Computed values

B2PSb (P-4m2), at 4 GPa by LDA => hole conductivity effective mass (directional harmonic mean) 0.245 m0
hexagonal LaCl3, -4.5% biaxial strain in the (0001) plane by PBEsol => computed direct band gap 4.137 eV [experimental value: unstrained LaCl3 (P63/m): band gap = 7.0 eV]
D022 VAl3 by PBEsol => B0 127 GPa
MgO (Fm-3m), -3.6% biaxial strain in the (111) plane, other dimensions held by HSE06 => computed band gap 7.11 eV [experimental value: unstrained MgO (rock-salt, Fm-3m): band gap = 7.8 eV (approximate)]
Ag2CuRu (P3m1), on the lattice of Ag2CuAl by revPBE (remark: doubtful) => magnetic moment per atom 0.17 μB/atom
MgGeN2 (I-42d) by PBEsol => directionally averaged long-wavelength refractive index 2.258, double refraction (ne − no) 0.091
Ta2Si (P-3m1) by PBEsol => DOS near EF (about ±0.2 eV) 0.418 states/eV per atom, Fermi-surface average of vF 4.746 10⁵ m/s, isotropically averaged Drude plasma energy 4.576 eV, ab-plane unscreened plasma frequency 4.836 eV, c-axis Drude plasma frequency 4.007 eV, orientation-averaged ρλ product 14.69 10⁻¹⁶ Ω m²
cubic BAs (F-43m), -2.4% biaxial strain in the (111) plane by HSE06 => computed direct band gap 3.718 eV [experimental value: unstrained BAs (F-43m): smallest direct gap = 4.12 eV (298 K, ellipsometry)]
KN3 (R-3m) by PBEsol (remark: without LO-TO splitting) => ω_max(Γ) 2205 cm^-1 [experimental value: KN3 (I4/mcm): highest zone-centre phonon = 2002 cm⁻¹ (infrared)]
KYS2 (R-3m) by PBEsol (remark: without LO-TO splitting) => ω_max(Γ) 269 cm^-1
hcp Hf (P63/mmc), +2% biaxial strain in the (0001) plane, other dimensions held by PBEsol => ρ0λ within the basal plane 14.25 10⁻¹⁶ Ω m², c-axis resistivity–mean free path product 12.09 10⁻¹⁶ Ω m², E_strained − E_unstrained 13.73 meV atom⁻¹, average in-plane stress (tensile positive) 4.892 GPa
zinc blende CdTe (F-43m) by HSE06@PBE => computed band gap 1.46 eV [experimental value: band gap = 1.49 eV (300 K)]